Computed values

[r2SCAN+U] α-MnMoO4 (C2/m): energy of formation = -2.05 eV per atom [lab value: formation enthalpy = -1192 kJ/mol (298 K)]
[a learned potential, at 300 K with vibrations, on a structure that the potential relaxed and DFT didn't] MnO3Y (P63cm): volume at 300 K with vibrations by a learned potential = 12.44 Å³ per atom [lab value: volume = 12.52 Å³/atom (200 K, diffraction)]
[r²SCAN] MnCoAl2 (P4/mmm): net moment = 0.63 μB per atom
[r²SCAN] Hf4Ir7Si6 (Im-3m): volume = 15.2 Å³ per atom
[r²SCAN] LiPbCl3 (Cmcm): bulk modulus = 35 GPa
[the RPA on the volume (on PBEsol's orbitals)] Cl5KNa4 (R-3m): volume by the RPA = 23.30 Å³ per atom
[r²SCAN] (102)-oriented CuNbZr surface (P4/nmm): work function = 3.63 eV
[r2SCAN+rVV10] In8SbAs7 (F-43m): density = 5.62 g/cm³, energy above competing phases = 12 meV/atom, cohesive energy = 3.17 eV/atom, states at Fermi level = 0.00 per eV per atom
[r2SCAN, harmonic] Ge3LaNi (Cmmm): lowest optical phonon at Γ (negative if imaginary) by r2SCAN = 16 cm⁻¹, highest phonon at Γ without the LO shift by r2SCAN = 279 cm⁻¹, lowest phonon among the waves that double the cell (negative if imaginary) by r2SCAN = 12 cm⁻¹, most imaginary phonon (negative, or 0 if there is none) by r2SCAN = 0 cm⁻¹, top of the phonon spectrum by r2SCAN = 279 cm⁻¹, mean phonon frequency by r2SCAN = 153 cm⁻¹
[r2SCAN+rVV10] OsPS (P21/c): density = 9.29 g/cm³, energy above competing phases = 71 meV/atom, cohesive energy = 5.65 eV/atom [lab value: density = 9.24 g/cm³ (arsenopyrite type, 298 K, X-ray density)]
[r²SCAN] CaNi5 (P6/mmm): bulk modulus = 139 GPa
[r2SCAN+rVV10] CCs3FO3 (R-3c): net moment = 0.00 μB per atom
[HSE06] Cs3FeO3 (P21/c): calculated least direct gap = 3.51 eV
[r²SCAN] LaB2C (R-3m): shear modulus = 103 GPa, Young's modulus = 249 GPa
[r²SCAN] Ca6MnN5 (P63/mcm): calculated band gap = 1.32 eV
[AFQMC on cohesion (with the RPA's size correction)] chalcopyrite BeGeP2: cohesive energy by AFQMC = 4.01 eV per atom, share of the cohesive energy that comes from correlation = 43 %
[r²SCAN] Cl4KOTa (C2): net moment = 0.00 μB per atom
[r²SCAN] Hf3O8Si (P-43m): energy of formation = -3.56 eV per atom
[r²SCAN] Fe (Fm-3m): largest atomic moment = 2.96 μB, magnetisation = 2.58 T, size of the spin polarisation at Fermi level = 73 %, lead of parallel spins over the best other order = 35 meV per magnetic atom [lab value: Fe (α, Im-3m): saturation magnetisation = 2.15 T (298 K); Fe (γ, Fm-3m): ordered moment = 0.7 μB (for Fe, neutron diffraction)]
[r²SCAN] Sb2(SeO3)2(SeO4) (C2/c), (100) surface: surface energy = 0.21 J/m²
[r2SCANh] Cu4Lu4Rb2S9 (C2/m): energy of formation = -1.65 eV per atom
[r²SCAN] HfO6Si2 (C2/c): energy of formation = -3.27 eV per atom
[r²SCAN] (10-11)-oriented C2GaV4 surface (P63/mmc): surface energy = 2.58 J/m²
[r²SCAN] Al3Mn4Ti2 (P-3m1): bulk modulus = 91 GPa